Calculated properties

With WC, we obtain for Pd at the Sn position (Pd_Sn) in delta-AuSn (P63/mmc, #194) (25% Pd) a density of states N(E) averaged over approximately EF ± 0.4 eV of 0.467 states/eV per atom.

Calculations on Ni substituting for Si in SiTe (R-3m) (1 in 14) with BEEF-vdW yield a substitution energy E_sub of 0.10 eV.

With TPSS, we obtain for BaSr2Mg2As4 (C2/m, #12) (remark: doubtful: it includes the strain energy of another functional's geometry) a ΔHf of -1.05 eV per atom.

Calculations on the (11-20) surface of CoNiCuAl2 (P3m1, #156) (3.9 Å film) with DFT (r2SCAN) yield a mean nearest-neighbour distance of 2.357 angstrom, a distance between the top and bottom atomic planes of the slab of 2.179 angstrom and a minimum nearest-neighbour distance of 2.341 angstrom.

With DFT (r2SCAN), we obtain for the neutral Ti vacancy (V_Ti) (site 2 of 3) in SrPb2Ti3O9 (Pm, #6) (30-atom cell, from the pure elements) a formation energy of 12.43 eV.

Calculations on the neutral Sc vacancy (V_Sc) (site 1 of 4) in ordered Sc0.875Al0.125N (Pmmm, #47) (32-atom cell) with DD-PBE0 (remark: doubtful: the moment doesn't fit the electron count, so bands are partly filled on this k-mesh) yield a theoretical maximum gap around the Fermi energy of 0.334 eV, a theoretical highest occupied to lowest unoccupied eigenvalue gap of 0.000 eV, a total spin moment per cell of 1.75 Bohr magnetons and a max. atomic spin moment ms of 0.343 Bohr magnetons.

Calculations on MgTi2C (R-3m) with r2SCAN+D3(BJ) yield a density of states N(E) averaged over approximately EF ± 0.4 eV of 0.524 states/eV per atom.

Calculations on Mg4Zn11FeSe8Te8 (P3m1, #156) with PBEsol+DMFT yield a largest lasting magnetic moment of any d shell in the paramagnetic regime of 3.834 Bohr magnetons and a largest instantaneous d-shell magnetic moment of 3.863 Bohr magnetons.

Calculations on ordered Cd0.625Zn0.375Se (Cm, #8) with hybrid DFT (HSE06) yield a theoretical maximum gap around the Fermi energy of 1.688 eV and a theoretical highest occupied to lowest unoccupied eigenvalue gap of 1.688 eV.

With HSEsol, we obtain for the (10-10) surface of Sc3RuGa2Al3 (P-62m, #189) (22.9 Å film) a WF of 3.69 eV.

With DFT-PBEsol, we obtain for Lu3BiO3 (C2/m, #12) a density of states N(E) averaged over approximately EF ± 0.4 eV of 0.129 states/eV per atom.

With hybrid DFT (HSE06), we obtain for a neutral Hf self-interstitial (Hf_i) in BaHf4S8 (R-3m, #166) (26-atom cell, from the pure elements) (remark: doubtful: it includes the strain energy of another functional's geometry) a formation energy of 1.91 eV.

Calculations on ordered Ba1.5Sr1.5LaIn4 (I4/mmm, #139) with DFT (r2SCAN) (remark: doubtful: the cell and its end members may not have kept one structure) yield an excess enthalpy over a mechanical mixture of P4/mmm Sr3LaIn4 and P4/mmm Ba3LaIn4 of 3.887 meV atom⁻¹.

With BEEF-vdW, we obtain for the (110) surface of HfCu2In (Fm-3m, #225) (6.7 Å film) (remark: doubtful: it includes the strain energy of another functional's geometry) a surface formation energy of 1.44 J/m².

Calculations on P at the Te position (P_Te) (next to 2 V and 1 Zr) in a sheet of ZrV2Te6 (1 in 18) with hybrid DFT (HSE06) (remark: doubtful) yield a near-EF spin polarization of 15.97 % and a total spin moment per cell of 7.134 Bohr magnetons.

Calculations on the (10-10) surface of YIrBi (P-62m, #189) (6.6 Å film) with DFT-PBEsol yield a theoretical band gap of 0.00 eV.

With DFT-PBEsol, we obtain for the neutral Co vacancy (V_Co) (14-fold site) in Ru2Co3Al5 (P4/mmm, #123) (40-atom cell, from the pure elements) a formation energy of 1.47 eV.

With DFT-PBEsol, we obtain for ZnCN2 (I-42d) a volume of 13.0 Å^3/atom. Experiment gives ZnCN2 (I-42d) a volume of 13.16 Å³/atom (293 K, diffraction).

With hybrid DFT (HSE06), we obtain for the (110) surface of ordered Hf0.8Zr0.2C (I4/m, #87) (10.3 Å film) a density of states N(E) averaged over approximately EF ± 0.2 eV of 0.079 states/eV per atom.

With r2SCAN+SOC, we obtain for neutral Sn on the Pt site (Sn_Pt) in Hf6PtSn (Pm-3, #200) (32-atom cell, from the pure elements) (remark: doubtful: it includes the strain energy of another functional's geometry) a formation energy of 0.69 eV.

With PBEsol+DMFT, we obtain for Ti at the Sc position (Ti_Sc) (12-fold site) in Sc6Sn2Si (P31m, #157) (1 in 18) a largest lasting magnetic moment of any d shell in the paramagnetic regime of 0.539 Bohr magnetons and a largest instantaneous d-shell magnetic moment of 1.719 Bohr magnetons.

With DFT-PBEsol, we obtain for the (100) surface of In3P2As (Pmn21, #31) (8.4 Å film) an ionization energy of 5.14 eV.

Calculations on vanadium at the Ti position in gamma-CuTi-type TiAg (1 in 16) with PET-MAD-S 1.6 (machine-learned potential) yield a substitution energy E_sub of 0.53 eV.

With r2SCAN+D3(BJ)+SOC, we obtain for In2Ga4Te5Se (Cm, #8) an electron effective mass m* of 0.21 m0.

With DFT-PBEsol, we obtain for MgHfPd2 (Cmmm) a bulk modulus of 103 GPa.

With DFT-PBEsol, we obtain for the (001) surface of Y2CuTe (Cmcm) (8.7 Å film) a WF of 3.29 eV.

Calculations on the neutral Ge vacancy (V_Ge) (site 4 of 4) in SnSi2Ge3 (P-4m2, #115) (24-atom cell, from the pure elements) with DFT-PBEsol (remark: doubtful) yield a formation energy of 1.04 eV.

Calculations on Ge at the Bi position (Ge_Bi) (site 3 of 3) in BiTeO4 (C2, #5) (1 in 4) with rMS-RPBEl yield a theoretical maximum gap around the Fermi energy of 0.717 eV and a theoretical highest occupied to lowest unoccupied eigenvalue gap of 0.288 eV.

Calculations on the (100) surface of U2Fe2Sn (P4/mbm, #127) (7.2 Å film) with DFT-PBEsol yield a density of states N(E) averaged over approximately EF ± 0.2 eV of 1.765 states/eV per atom and a near-EF spin polarization of 31.53 %.

Calculations on Cd6S5Se (C222, #21) with PET-OMAD-S (machine-learned potential) yield a volume of 25.3 Å^3/atom.

With HSEsol+SOC, we obtain for Cs2PdTe2 (Immm, #71) a theoretical band gap of 1.14 eV.

Calculations on a nanosheet of berndtite (stannic sulfide) (P-3m1, #164) (1 layer) with r2SCAN+rVV10 yield a theoretical band gap of 1.95 eV. As measured, SnS2 (P-3m1) has a band gap of 2.27 eV (monolayer).